Simulation summary

Calculations on In2Ag2MgSr [P-3m1, no. 164] ((0001) in-plane biaxial strain of +1%) with PBEsol+D3(BJ) yield a near-Fermi-level density of states (DOS, window half-width ≈ 0.2 eV) of 0.436 states/eV per atom.
Calculations on Bi2Zn4CsAs [P4/mmm, no. 123] with MS0 yield a near-Fermi-level density of states (DOS, window half-width ≈ 0.2 eV) of 0.273 states/eV per atom.
Calculations on GaAlNBi [Pmn21, no. 31] (under biaxial strain of +3.6% in the (010) plane, other dimensions fixed) with rev-vdW-DF2 yield a near-Fermi-level density of states (DOS, window half-width ≈ 0.2 eV) of 0.300 states/eV per atom, a strain energy of 23.12 meV/atom and an average in-plane stress (tensile positive) of 4.916 GPa.
Calculations on Al2Au2Sr [P4/nmm, no. 129] with r2SCAN meta-GGA yield a near-Fermi-level density of states (DOS, window half-width ≈ 0.2 eV) of 0.416 states/eV per atom.
Calculations on SnCd4Se2Te3 [R-3m, no. 166] with WC (remark: doubtful) yield a near-Fermi-level density of states (DOS, window half-width ≈ 0.2 eV) of 0.263 states/eV per atom.
Calculations on Ta5Al [C2/m] (at 9 GPa) with r2SCAN+SOC yield a near-Fermi-level density of states (DOS, window half-width ≈ 0.2 eV) of 0.750 states/eV per atom.
Calculations on FeCuLuBaO5 [P4mm, no. 99] (uniaxial [110] strain of +1.5%, laterally clamped) with MS-PBEl (remark: not the ground state) yield a near-Fermi-level density of states (DOS, window half-width ≈ 0.2 eV) of 0.123 states/eV per atom, a spin polarization near the Fermi level of 19.99 % and a highest spin magnetic moment among all atomic sites of 3.969 μ_B.
Calculations on ZrPdF6 [R-3, no. 148] (6 GPa) with DFT (PBEsol) yield a near-Fermi-level density of states (DOS, window half-width ≈ 0.2 eV) of 1.053 states/eV per atom.
With v2-sregTM, we obtain for Hf2ZrO [Cc] (+1% biaxial strain in the (001) plane, other dimensions held) a near-Fermi-level density of states (DOS, window half-width ≈ 0.2 eV) of 0.342 states/eV per atom.
With DFT (PBEsol), we obtain for Co5Cu [C2/m, no. 12] a near-Fermi-level density of states (DOS, window half-width ≈ 0.2 eV) of 0.990 states/eV per atom, a spin polarization near the Fermi level of -68.28 % and a highest spin magnetic moment among all atomic sites of 1.581 μ_B.
With DFT-LDA, we obtain for Cr4ScC4 [I4/m, no. 87] (6 GPa) a near-Fermi-level density of states (DOS, window half-width ≈ 0.2 eV) of 0.775 states/eV per atom.
Calculations on RuCoZr2Si2 [C2/m, no. 12] with HISS yield a near-Fermi-level density of states (DOS, window half-width ≈ 0.2 eV) of 0.296 states/eV per atom, a VRH shear modulus G of 121.5 GPa, a Young's modulus E in the Hill approximation of 304.3 GPa, a polycrystalline Poisson's ratio ν (Hill average) of 0.253, an aggregate compressional wave velocity V_P of 7.083 km s⁻¹ and a v_t (polycrystal) of 4.075 km s⁻¹.
With DFT (PBEsol), we obtain for Ag5Sr [F-43m, no. 216] a near-Fermi-level density of states (DOS, window half-width ≈ 0.2 eV) of 0.501 states/eV per atom, a VRH shear modulus G of 19.60 GPa, a Young's modulus E in the Hill approximation of 54.24 GPa, an elastic stiffness constant C11 of 99.58 GPa, an elastic stiffness constant C12 of 66.92 GPa and an elastic stiffness constant C44 of 22.14 GPa.
Calculations on Pb2Cr3As2O2 [I-4m2] (-3% biaxial strain in the (001) plane, other dimensions held) with r2SCAN meta-GGA (remark: doubtful: it relaxed to a cell whose proportions differ from the given one's by over 8%) yield a near-Fermi-level density of states (DOS, window half-width ≈ 0.2 eV) of 0.376 states/eV per atom, a spin polarization near the Fermi level of 32.89 %, a highest spin magnetic moment among all atomic sites of 3.412 μ_B, a strain energy of 25.75 meV/atom and an average in-plane stress (tensile positive) of -8.367 GPa.
With DFT (PBEsol), we obtain for NiPtIr2Si4 [Amm2, no. 38] a near-Fermi-level density of states (DOS, window half-width ≈ 0.2 eV) of 0.285 states/eV per atom.
With WC, we obtain for ZnSn2PbTe4 [P4mm, no. 99] a near-Fermi-level density of states (DOS, window half-width ≈ 0.2 eV) of 0.195 states/eV per atom.
Calculations on W5Al2C3 [R-3m] with WC yield a near-Fermi-level density of states (DOS, window half-width ≈ 0.2 eV) of 0.627 states/eV per atom.
Calculations on ScGe2 [Cmcm, no. 63] (sheared by +3.38% between the [100] and [001] axes) with r2SCAN meta-GGA yield a near-Fermi-level density of states (DOS, window half-width ≈ 0.2 eV) of 0.381 states/eV per atom, a strain energy of 5.658 meV/atom and a shearing stress (τ) of 2.919 GPa.
Calculations on Sn3ZnTe4 [R-3m] with vdW-DF-cx yield a near-Fermi-level density of states (DOS, window half-width ≈ 0.2 eV) of 0.162 states/eV per atom.
Calculations on Cu3Ni2Pt [Amm2, no. 38] (sheared by +3.38% between the [001] and [100] axes) with r2SCAN meta-GGA yield a near-Fermi-level density of states (DOS, window half-width ≈ 0.2 eV) of 0.655 states/eV per atom, a strain energy of 1.660 meV/atom and a shearing stress (τ) of 1.300 GPa.
Calculations on RuSi [P21/c, no. 14] with MS2 yield a near-Fermi-level density of states (DOS, window half-width ≈ 0.2 eV) of 0.450 states/eV per atom.
Calculations on GaB2NSb2 [P3m1] with MS2 yield a near-Fermi-level density of states (DOS, window half-width ≈ 0.2 eV) of 0.080 states/eV per atom.
Calculations on Nb2SN [P63/mmc, no. 194] with DFT (PBEsol) yield a near-Fermi-level density of states (DOS, window half-width ≈ 0.2 eV) of 0.684 states/eV per atom, a VRH shear modulus G of 37.02 GPa, a Young's modulus E in the Hill approximation of 103.5 GPa, an elastic stiffness constant C11 of 179.9 GPa, an elastic stiffness constant C12 of 137.0 GPa and an elastic stiffness constant C13 of 184.1 GPa.
Calculations on Pt3WTi2 [P3m1, no. 156] (3 GPa) with r2SCAN-L (remark: doubtful: the average over energy may be far from the value at the Fermi level itself, and can even change the other way) yield a near-Fermi-level density of states (DOS, window half-width ≈ 0.2 eV) of 0.846 states/eV per atom.
With DFT (PBEsol), we obtain for A15 AuV3 [Pm-3n, no. 223] (+1% axial strain in the [001] direction) a near-Fermi-level density of states (DOS, window half-width ≈ 0.2 eV) of 1.763 states/eV per atom, a strain energy of 1.197 meV/atom and a σ_uniaxial (tensile > 0) of 2.967 GPa.
Calculations on Al3Ag4 [I4mm, no. 107] ((001) in-plane biaxial strain of +2.4%) with WC yield a near-Fermi-level density of states (DOS, window half-width ≈ 0.2 eV) of 0.418 states/eV per atom.
Calculations on VCuRb2Cl6 [P-3m1, no. 164] with PBEsol+SOC yield a near-Fermi-level density of states (DOS, window half-width ≈ 0.2 eV) of 0.650 states/eV per atom, a highest spin magnetic moment among all atomic sites of 1.947 μ_B and a largest orbital moment magnitude on any atom of 0.065 μ_B.
With PBEsol+SOC, we obtain for hcp Ni [P63/mmc] (+3% uniaxial strain along [0001]) a near-Fermi-level density of states (DOS, window half-width ≈ 0.2 eV) of 1.932 states/eV per atom, a highest spin magnetic moment among all atomic sites of 0.619 μ_B and a largest orbital moment magnitude on any atom of 0.046 μ_B. As measured, unstrained Ni (Fm-3m) has an ordered moment of 0.6 μB (for Ni, reduced to saturation at 0 K).
With DFT-LDA, we obtain for Sb2AgTe4 [P3m1, no. 156] a near-Fermi-level density of states (DOS, window half-width ≈ 0.2 eV) of 0.473 states/eV per atom.
With HSE12s, we obtain for Ba2PdAu3Ga4 [P-4m2] a near-Fermi-level density of states (DOS, window half-width ≈ 0.2 eV) of 0.459 states/eV per atom.
With DFT (PBEsol), we obtain for Hf2NbGe2 [P4/mbm] a near-Fermi-level density of states (DOS, window half-width ≈ 0.2 eV) of 0.419 states/eV per atom, a VRH shear modulus G of 101.4 GPa, a Young's modulus E in the Hill approximation of 251.3 GPa, an elastic stiffness constant C11 of 302.0 GPa, an elastic stiffness constant C12 of 101.2 GPa and an elastic stiffness constant C13 of 103.5 GPa.
With DFT (PBEsol), we obtain for MoTi2Ge6 [C222, no. 21] ((001) in-plane biaxial strain of -0.5%) a near-Fermi-level density of states (DOS, window half-width ≈ 0.2 eV) of 0.332 states/eV per atom, a strain energy of 0.789 meV/atom and an average in-plane stress (tensile positive) of -1.713 GPa.